Computed values

Task: estimate the HSE03 result for a (0001)-oriented hexagonal Na<sub>3</sub>P surface [P6<sub>3</sub>/mmc, No. 194] (17.7 Å film).
Answer: calculated smallest direct gap 0.855 eV

Task: estimate the HSEsol result for AlBiS<sub>3</sub> [P3m1, No. 156].
Answer: calculated smallest direct gap 2.315 eV

Task: estimate the HSE06+D4 result for a (11-20)-oriented InGaAsBi surface [R3m, No. 160] (11.0 Å film).
Answer: calculated smallest direct gap 0.851 eV

Task: estimate the HSE06@PBE result for a (0001)-oriented α-quartz SiO<sub>2</sub> surface (7.3 Å film).
Answer: calculated smallest direct gap 5.582 eV
Measurements on bulk SiO2 (P42/mnm) find an optical gap of 8.75 eV (single crystal, 290 K, optical absorption threshold).

Task: estimate the vdW-DF2 result for a (001) slab of karrooite (Ti<sub>2</sub>MgO<sub>5</sub>) (10.1 Å film).
Answer: calculated smallest direct gap 2.483 eV
As measured, bulk Ti2MgO5 (pseudobrookite, Cmcm) has a band gap of 3.4 eV.

Q: What does HSE06@PBE give for an ultrathin sheet of ordered W<sub>0.5</sub>Mo<sub>0.5</sub>O<sub>3</sub> [Pmn2<sub>1</sub>, No. 31] (1 layer)?
A: The calculated smallest direct gap is 3.704 eV.

Task: estimate the DFT-LDA result for a (010)-oriented In<sub>2</sub>Al<sub>2</sub>BP<sub>5</sub> surface [Cm, No. 8] (3.8 Å film).
Answer: calculated smallest direct gap 1.830 eV

Q: What does HSE03 give for a (010)-oriented ordered Zr<sub>0.5</sub>Ti<sub>0.5</sub>O<sub>2</sub> surface [P2<sub>1</sub>2<sub>1</sub>2, No. 18] (12.8 Å film)?
A: The calculated smallest direct gap is 4.001 eV.
Experiment gives bulk Zr0.5Ti0.5O2 (alloy, Pbcn) a band gap of 3.65 eV (diffuse reflectance at room temperature).

Q: What does HSE06@PBE give for a (11-20)-oriented AlGaInN<sub>3</sub> surface [P3m1, No. 156] (8.1 Å film)?
A: The calculated smallest direct gap is 2.092 eV.

Task: estimate the PBE0@PBE result for an ultrathin sheet of MoWSTe<sub>3</sub> [Pmc2<sub>1</sub>, No. 26] (2 layers).
Answer: calculated smallest direct gap 1.928 eV

Task: estimate the HSE06@PBE result for an ultrathin sheet of Mo<sub>2</sub>ZrO<sub>8</sub> [P-3m1, No. 164] (2 layers).
Answer: calculated smallest direct gap 5.123 eV

Q: What does PBE0@PBE give for a (100)-oriented BaClBr surface [P4/nmm, No. 129] (7.4 Å film)?
A: The calculated smallest direct gap is 6.707 eV.

Task: estimate the optB88-vdW result for an ultrathin sheet of InScSe<sub>3</sub> [P3m1, No. 156] (1 layer).
Answer: calculated smallest direct gap 0.779 eV

Task: estimate the PBE+D3 result for a sheet of InTe [R3m] (3 layers).
Answer: calculated smallest direct gap 0.769 eV
When InTe (P63/mmc) is measured, the band gap is 2.1 eV (film, 1 layer, scanning tunnelling spectroscopy).

Q: What does vdW-DF-cx give for an ultrathin sheet of 3R-InSe (2 layers)?
A: The calculated smallest direct gap is 1.100 eV.
Measurements on bulk InSe (rhombohedral, R3m) find a smallest direct gap of 1.35 eV.

Task: estimate the GLLB-SC result for a (0001)-oriented AlGaO<sub>3</sub> surface [R-3, No. 148] (4.4 Å film).
Answer: calculated smallest direct gap 5.902 eV
In experiments on AlGaO3 (alloy, R-3c), the band gap is 6.45 eV (film, XPS energy-loss onset).